DFT results

We ran DFT-r2SCAN on NaAg2InCl6 (space group R3) (-3% biaxial strain in the (0001) plane) and found that its static k value is 7.6. We ran DFT-HSE06 on ZnGe2 (space group Fm-3m) (remark: doubtful: the k-mesh, or the interpolation on it, may be too coarse) and found that its density of states within about 0.2 eV of the Fermi energy is 0.093 states/eV per atom. We ran DFT-HSE06 on AgCuAl2 (space group I-4m2) (remark: without LO-TO splitting) and found that its highest-frequency Γ mode without LO–TO splitting is 301 cm⁻¹. When TeO2 (space group Fdd2) (-1% uniaxial deformation along [010]) is calculated with SOGGA (remark: doubtful: it relaxed to a cell whose proportions differ from the given one's by over 8%), the volume is 15.1 Å³ per atom. Experiment gives unstrained TeO2 (P41212) a volume of 14.70 Å³/atom (diffraction). We ran PET-MAD-S 1.6+D3(BJ) (machine-learned potential) on Hg2AsI2 (space group P-1) (remark: without LO-TO splitting) and found that its highest-frequency Γ mode without LO–TO splitting is 243 cm⁻¹. When CaIn2O4 (space group Fd-3m) (ε_biax = -1.2% in the (001) plane) is calculated with DFT-PBEsol (remark: without LO-TO splitting), the highest-frequency Γ mode without LO–TO splitting is 585 cm⁻¹. When Rb3Na2I5 (space group Immm) is calculated with AM05, the formation energy per atom is -1.58 eV atom⁻¹. When MgV2S4 (space group C2/m) is calculated with DFT-r2SCAN (remark: doubtful: a missing or small moment may come from starting with too little spin, or none), the frequency of the lowest Γ-point optical mode (negative values denote imaginary frequencies) is 129.7 cm⁻¹. We ran MACE-MPA-0 (machine-learned potential) on ordered Ta1.5Nb0.5Ni (space group Fmm2) and found that its polycrystalline transverse sound velocity is 2.100 km/s and its Debye temperature (elastic) is 281.1 K. We ran DFT-PBEsol on PdCu2Ga (space group P4/mmm) and found that its K0 is 167 GPa. We ran DFT-HSE06 on Ti2Fe (space group Cmcm) and found that its formation energy per atom is 0.05 eV atom⁻¹. We ran N12 on chalcopyrite MgGeAs2 and found that its theoretical band gap Eg is 0.77 eV. When TiCoAgCu (space group F-43m) is calculated with PBEsol+DMFT, the maximum long-time d-shell magnetic moment in the paramagnetic phase is 0.729 μB, the largest instantaneous d-shell moment m_inst is 1.654 μB and the QP mass enhancement is 1.895. We ran DFT-PBEsol on InSb-IV (space group Cmcm) (uniaxially strained by +2.4% along [001], zero transverse strain) and found that its theoretical band gap Eg is 0.00 eV. As measured, unstrained InSb (zincblende, F-43m) has a band gap of 0.17 eV (300 K). We ran DFT-PBEsol on CaSnSe2 (space group P4/mmm) (remark: without LO-TO splitting) and found that its highest-frequency Γ mode without LO–TO splitting is 183 cm⁻¹. When MoPt2 (space group Immm) is calculated with r2SCAN+SOC, the density of states within about 0.2 eV of the Fermi energy is 0.606 states/eV per atom and the mean Fermi velocity ⟨vF⟩ is 5.081 10⁵ m/s.